Boltzmann equation in r2SCAN+U gives LiCr(CO3)2 (R-3) (remark: without scattering by spins) a lattice thermal conductivity anisotropy κ_max/κ_min at 300 K (r2SCAN+U, BTE) of 3.23, a lowest directional κ_L at 300 K (r2SCAN+U, phonon BTE) of 4.11 W/(m·K), a Tr(κ_ph)/3 at 300 K from the phonon Boltzmann equation at the r2SCAN+U level of 10.22 W/(m·K) and an orientationally averaged lattice contribution to the thermal conductivity for a crystallite size of 20 nm at 300 K (DFT+U, r2SCAN functional) of 5.02 W/(m·K).
Boltzmann equation in r2SCAN+U gives mullite-type Fe4Bi2O9 (remark: without scattering by spins) a lattice thermal conductivity anisotropy κ_max/κ_min at 300 K (r2SCAN+U, BTE) of 1.34, a lowest directional κ_L at 300 K (r2SCAN+U, phonon BTE) of 3.14 W/(m·K) and an average κ_lat (r2SCAN+U, 300 K) of 3.72 W/(m·K).
Boltzmann equation in r2SCAN+U predicts that delafossite CuFeO2 (R-3m) (remark: without scattering by spins) has a lattice thermal conductivity anisotropy κ_max/κ_min at 300 K (r2SCAN+U, BTE) of 2.00, a lowest directional κ_L at 300 K (r2SCAN+U, phonon BTE) of 16.96 W/(m·K), a Tr(κ_ph)/3 at 300 K from the phonon Boltzmann equation at the r2SCAN+U level of 22.60 W/(m·K) and an orientationally averaged lattice contribution to the thermal conductivity for a crystallite size of 20 nm at 300 K (DFT+U, r2SCAN functional) of 6.79 W/(m·K). Measurements on it find a thermal conductivity of 8.6 W/(m K) (301 K).
Boltzmann equation in r2SCAN+U predicts that CrNaSi2O6 pyroxene (remark: without scattering by spins) has a lattice thermal conductivity anisotropy κ_max/κ_min at 300 K (r2SCAN+U, BTE) of 1.61, a lowest directional κ_L at 300 K (r2SCAN+U, phonon BTE) of 7.61 W/(m·K) and an average κ_lat (r2SCAN+U, 300 K) of 9.38 W/(m·K).
Boltzmann equation in r2SCAN+U predicts that Cr2Cu5O10 (P-1) (remark: without scattering by spins) has a lattice thermal conductivity anisotropy κ_max/κ_min at 300 K (r2SCAN+U, BTE) of 1.90, a lowest directional κ_L at 300 K (r2SCAN+U, phonon BTE) of 2.11 W/(m·K) and a Tr(κ_ph)/3 at 300 K from the phonon Boltzmann equation at the r2SCAN+U level of 2.79 W/(m·K).
Boltzmann equation in r2SCAN+U gives RuCuAg2O4 (P2/m) (remark: without scattering by spins) a lattice thermal conductivity anisotropy κ_max/κ_min at 300 K (r2SCAN+U, BTE) of 2.35, a lowest directional κ_L at 300 K (r2SCAN+U, phonon BTE) of 3.12 W/(m·K) and an average κ_lat (r2SCAN+U, 300 K) of 5.20 W/(m·K).
Boltzmann equation in r2SCAN+U gives Mo2MgO4 (Fd-3m) (remark: without scattering by spins) a lattice thermal conductivity anisotropy κ_max/κ_min at 300 K (r2SCAN+U, BTE) of 1.00, a lowest directional κ_L at 300 K (r2SCAN+U, phonon BTE) of 30.79 W/(m·K) and a Tr(κ_ph)/3 at 300 K from the phonon Boltzmann equation at the r2SCAN+U level of 30.79 W/(m·K).
Boltzmann equation in r2SCAN+U predicts that orthorhombic MnErO3 (remark: without scattering by spins) has a lattice thermal conductivity anisotropy κ_max/κ_min at 300 K (r2SCAN+U, BTE) of 1.22, a lowest directional κ_L at 300 K (r2SCAN+U, phonon BTE) of 4.54 W/(m·K) and an average κ_lat (r2SCAN+U, 300 K) of 5.06 W/(m·K).
Boltzmann equation in r2SCAN+U predicts that V2SrO5 (Pmmn) (remark: without scattering by spins) has a lattice thermal conductivity anisotropy κ_max/κ_min at 300 K (r2SCAN+U, BTE) of 2.19, a lowest directional κ_L at 300 K (r2SCAN+U, phonon BTE) of 4.57 W/(m·K) and a Tr(κ_ph)/3 at 300 K from the phonon Boltzmann equation at the r2SCAN+U level of 7.23 W/(m·K).
Boltzmann equation in r2SCAN+U predicts that MnCuSr3O6 (C2/c) (remark: without scattering by spins) has a lattice thermal conductivity anisotropy κ_max/κ_min at 300 K (r2SCAN+U, BTE) of 1.62, a lowest directional κ_L at 300 K (r2SCAN+U, phonon BTE) of 3.91 W/(m·K), a Tr(κ_ph)/3 at 300 K from the phonon Boltzmann equation at the r2SCAN+U level of 5.08 W/(m·K) and an orientationally averaged lattice contribution to the thermal conductivity for a crystallite size of 50 nm at 300 K (DFT+U, r2SCAN functional) of 2.9 W/(m·K).
Boltzmann equation in r2SCAN+U predicts that V2Ga4O9 (C2/c) (remark: without scattering by spins) has a lattice thermal conductivity anisotropy κ_max/κ_min at 300 K (r2SCAN+U, BTE) of 1.26, a lowest directional κ_L at 300 K (r2SCAN+U, phonon BTE) of 7.52 W/(m·K) and an average κ_lat (r2SCAN+U, 300 K) of 8.50 W/(m·K).
Boltzmann equation in r2SCAN+U predicts that CrTlP2O7 (P21/c) (remark: without scattering by spins) has a lattice thermal conductivity anisotropy κ_max/κ_min at 300 K (r2SCAN+U, BTE) of 1.31, a lowest directional κ_L at 300 K (r2SCAN+U, phonon BTE) of 1.23 W/(m·K) and an average κ_lat (r2SCAN+U, 300 K) of 1.41 W/(m·K).
Boltzmann equation in r2SCAN+U gives GaMnBiO5 (Pbam) (remark: without scattering by spins) a lattice thermal conductivity anisotropy κ_max/κ_min at 300 K (r2SCAN+U, BTE) of 1.18, a lowest directional κ_L at 300 K (r2SCAN+U, phonon BTE) of 3.86 W/(m·K) and an average κ_lat (r2SCAN+U, 300 K) of 4.16 W/(m·K).
Boltzmann equation in r2SCAN+U gives MoGaO3 (C2/c) (remark: without scattering by spins) a lattice thermal conductivity anisotropy κ_max/κ_min at 300 K (r2SCAN+U, BTE) of 1.48, a lattice thermal conductivity along the least conductive direction at 300 K (r2SCAN+U) of 11.8 W/(m·K) and a Tr(κ_ph)/3 at 300 K from the phonon Boltzmann equation at the r2SCAN+U level of 14.49 W/(m·K).
Boltzmann equation in r2SCAN+U gives VTa4CaO12 (P1) (remark: without scattering by spins) a lattice thermal conductivity anisotropy κ_max/κ_min at 300 K (r2SCAN+U, BTE) of 1.58, a lowest directional κ_L at 300 K (r2SCAN+U, phonon BTE) of 2.83 W/(m·K) and a Tr(κ_ph)/3 at 300 K from the phonon Boltzmann equation at the r2SCAN+U level of 3.67 W/(m·K).
Boltzmann equation in r2SCAN+U gives beta-V2Cu3O8 (remark: without scattering by spins) a lattice thermal conductivity anisotropy κ_max/κ_min at 300 K (r2SCAN+U, BTE) of 2.98, a lowest directional κ_L at 300 K (r2SCAN+U, phonon BTE) of 2.49 W/(m·K) and an average κ_lat (r2SCAN+U, 300 K) of 5.71 W/(m·K).